Computed values

We ran PBE on rock-salt ZnO (0 0 1) in Fm-3m, no. 225 (12.8 Å film) and found that its calculated energy band gap is 0.62 eV. As measured, bulk ZnO (phase not stated) has a band gap of 3.44 eV (1.6 K). We ran HSE06 on a two-dimensional structure of Si3H (with F for the outermost H) and found that its calculated energy band gap is 1.59 eV. We ran PBEsol on TaW3Si3Ge in Pmm2, no. 25 and found that its calculated energy band gap is 0.00 eV. When Sn3SiO8 in C2/m is calculated with PBE, the calculated energy band gap is 1.38 eV. When bronze-phase TiO2 (1 1 0) (10.7 Å film) is calculated with PBE, the calculated energy band gap is 2.78 eV. When TiO2 (TiO2 (B), C2/m) is measured, the band gap is 3.0 eV (n-type). When a two-dimensional structure of WSSe in R3m, no. 160 (2 layers) is calculated with HSE06@PBE, the calculated energy band gap is 1.56 eV. Experimentally, WSSe (R3m) has an optical gap of 1.84 eV (film, 1 layer, photoluminescence band centre). We ran HSE06 on ZnGeN2 (11-20) in R3m, no. 160 (9.7 Å film) and found that its calculated energy band gap is 1.20 eV. Experiment gives bulk ZnGeN2 (beta-NaFeO2-type orthorhombic, Pna21) a band gap of 3.4 eV (powder, UV-vis diffuse reflectance). We ran LDA on Sc8Cu3AgAl4 in Pm-3m, no. 221 and found that its calculated energy band gap is 0.00 eV.